Calculated properties

Q: What does DFT (r2SCAN) give for α-Fe?
A: The elastic constant C12 is 162.7 GPa, the elastic constant C44 is 100.9 GPa, the largest spin moment on one atom is 2.735 μB, the Poisson's ratio (Hill average) is 0.343, the longitudinal speed of sound in a polycrystal is 5.874 km/s and the transverse speed of sound in a polycrystal is 2.874 km/s.
Experiment gives it a C12 of 141 GPa (α, bcc, single crystal, 298 K), a C44 of 118 GPa (single crystal, 300 K), an ordered moment of 2.18 μB (for Fe, spin moment, 3d plus 4s, neutron diffraction), a Poisson's ratio of 0.293 (293 K), a longitudinal speed of sound of 5950 m/s (polycrystal, electrolytic) and a transverse speed of sound of 3.2 km/s (isotropic average).

Task: estimate the DFT (PBEsol) result for Co (No. 225) (remark: doubtful).
Answer: elastic constant C12 192.5 GPa, Poisson's ratio (Hill average) 0.293 and longitudinal speed of sound in a polycrystal 6.421 km/s
Experiment gives it a C12 of 160 GPa (298 K) and a Poisson's ratio of 0.337 (β (fcc), 298 K). Experiment gives Co (fcc + hcp) a longitudinal speed of sound of 5.749 km/s (polycrystal, cast, mixed 33% fcc and 67% hcp).